First-principles data

HSE06 run on Ga3PSb2 in P3m1, no. 156, at 1 GPa finished: theoretical bandgap energy = 0.0 eV
HSE06 run on CsRbNaAlH6 in F-43m, no. 216, -0.5% biaxial strain in the (001) plane finished: theoretical bandgap energy = 3.2 eV
PBEsol run on BaLa2Pt3Sn3 in R32, no. 155 finished: E_form = -0.9 eV atom⁻¹
MACE-MPA-0+D3(BJ) (machine-learned potential) run on CsCuSe in Cmcm, +2.4% uniaxial strain along [100], other dimensions held finished: strain energy = 1.433 meV atom⁻¹, applied uniaxial stress (σ > 0 for tension) = 0.520 GPa
r2SCAN run on Ti3Mo in P4/nmm, no. 129 (remark: doubtful) finished: density of electronic states g(E) within roughly 0.2 eV on either side of the Fermi level = 1.724 states/eV per atom
PBEsol run on wurtzite InP, -2.4% biaxial strain in the (11-20) plane (remark: doubtful) finished: direction-averaged optical dielectric constant = 11.00, long-wavelength refractive index n∞ averaged over polarisation directions = 3.317; vs experiment: unstrained InP (F-43m): electronic permittivity 9.61, refractive index 3.45 (at 918 nm)
PBEsol run on CNb2 in P-3m1, no. 164 finished: V/N = 14 Å3/atom
RPA@r²SCAN run on AgCu2Al in P-6m2 finished: E_form = 0.0 eV atom⁻¹